With r2SCAN+rVV10, we obtain for Sb3Te2S (P-3m1) an atomic volume of 30 Å3/atom.
Calculations on AlCu₃Pt₄(001) surface (I4/mmm) with r²SCAN yield a surface energy γ of 1.9 J/m².
With r²SCAN, we obtain for CoHo₂C (Immm) (remark: 4f moments left out) a magnetization M of 0.0 μ_B/atom.
Calculations on Sn₃CdBa (I4mm) with r²SCAN yield an atomic volume of 31 Å3/atom.
Calculations on TbSeO₃F(100) surface (P2₁/m) with band alignment (HSE06, as a correction to r2SCAN) yield a minimum band offset relative to cubic SiC at the most stable surface (HSE06) of 1.54 eV.
With the study of doping limits (r2SCAN, against HSE06's band edges), we obtain for SnSr₂ (Pnma) a Fermi-level limit for hole doping, measured upward from the top of the valence band of -0.52 eV.
With r2SCAN+U, we obtain for Nb₄FeCu₈Y₃Sr₈O₃₂ (Imm2) (remark: the magnetic order is undecided) a maximum local magnetic moment of 3.89 μB, a magnetic polarization J of 0.08 T and an E(lowest non-FM order) − E(FM) of -138 meV per magnetic atom.
With r2SCANh, we obtain for a neutral S vacancy in K2Cu2ZrS4 (C2/m) a net moment change per monovacancy (ΔM_vac) of 0.00 μB.
With r2SCAN+rVV10, we obtain for ordered Sb₂Te₁.₅Se₁.₅(10-17) surface (R3m) a surface energy γ of 0.4 J/m².
With r²SCAN, we obtain for Lu6Co2In (Immm) a mass density of 10.21 g/cc, a signed distance to the hull of all other phases (positive above) of 8 meV per atom, a cohesive energy per atom of 4.46 eV per atom and a D(EF) of 0.63 per eV per atom.
Calculations on Zr₄Sc₃NdO₁₄ (R-3m) with r²SCAN yield a modulus of rigidity (G) of 88 GPa and a modulus of elasticity of 226 GPa.
With r²SCAN, we obtain for MoPt3Si4 (Pnma) a magnetization M of 0.0 μ_B/atom.
With r2SCAN+rVV10, we obtain for Ba5(PO4)3F (P63/m) a modulus of rigidity (G) of 31 GPa and a modulus of elasticity of 82 GPa.
Calculations on mercury(II) chromate (HgCrO₄) (Cmcm) with r²SCAN yield a mass density of 5.84 g/cc, a signed distance to the hull of all other phases (positive above) of -19 meV per atom and a cohesive energy per atom of 3.85 eV per atom. When HgCrO4 (monoclinic) is measured, the density is 6.06 g/cm³ (298 K).
Calculations on SrAu2SiSe4 (I222) with r2SCAN+rVV10 yield a modulus of rigidity (G) of 11 GPa and a modulus of elasticity of 29 GPa.
Calculations on Mo₂W₃Nb₂ (I4/mmm) (elements: metals) with r²SCAN yield a formation energy E_f of the most favorable swap defect between two different elements of -0.01 eV.
With phonons alone in r2SCAN, at 300 K, we obtain for Y3Ge5 (Fdd2) an electron mean free path λ at 300 K (r2SCAN) of 3.0 nm.
With r²SCAN, we obtain for Co8Al20O (P-6m2) (no spin) a mass density of 4.42 g/cc, a cohesive energy per atom of 4.33 eV per atom and a D(EF) of 0.472 per eV per atom.
Calculations on Ru₂Mg₃Pr₄ (P2/m) with r²SCAN yield an atomic volume of 27 Å3/atom.
Calculations on Al₂PdZr(130) surface (Cmcm) with r²SCAN yield a work function of 4.1 eV.
With HSE, we obtain for CaCdO2 (P4/mmm) a theoretical smallest direct gap of 2.79 eV. In experiments on Cd0.5Ca0.5O (alloy, Fm-3m), the optical gap is 2.83 eV.
Calculations on Nb₁₀C₇(131) surface (C2/m) with LDA yield a work function of 3.8 eV.
With r²SCAN, we obtain for TiHf₂N (Immm) an elongation of the equilibrium crystal shape of 1.03, a flatness of the equilibrium crystal shape of 1.06, a percentage of total facet area from the dominant form in the equilibrium morphology of 48 %, an area-weighted mean surface energy from the Wulff construction of 2.09 J/m², a ΔEf (5 nm particle) of -0.742 eV per atom and a sphericity of the equilibrium crystal shape of 0.90.
Calculations on C₄O₂N₁₀ (P2₁/c) with HSE yield a theoretical bandgap energy of 3.7 eV.
With LDA, we obtain for Pt₃CoSi₈ (Pm-3m) a magnetization M of 0.0 μ_B/atom.
Calculations on the (100) surface of Mg2NF (I41/amd) with r²SCAN yield a surface energy γ of 1.1 J/m².
With r²SCAN, we obtain for ZnGa2SiN4 (I-42m) a heat of formation of -0.8 eV per atom.
With r²SCAN, we obtain for OsMnDy(011) surface (Imma) a surface energy γ of 1.8 J/m².
Calculations on BiTbO₂Cl₂ (P4/nmm) with the study of doping limits (r2SCAN+rVV10, against HSE06's band edges) yield a Fermi-level limit for hole doping, measured upward from the top of the valence band of 0.53 eV and an upper limit of the Fermi level under n-type doping, measured down from the CBM of 0.73 eV.
With the study of a defect (r2SCAN+rVV10, against HSE06's band edges), we obtain for a Sb_Te center in ZnAg₂GeTe₄ (I-4) a defect formation energy at mid-gap under the most favorable growth conditions of 1.43 eV.
Calculations on chalcopyrite magnesium germanium diarsenide with r²SCAN yield a mass density of 4.16 g/cc, a signed distance to the hull of all other phases (positive above) of 7 meV per atom and a cohesive energy per atom of 3.19 eV per atom.
Calculations on CdAsP(100) surface (Pna2₁) with r²SCAN yield a surface energy γ of 0.5 J/m².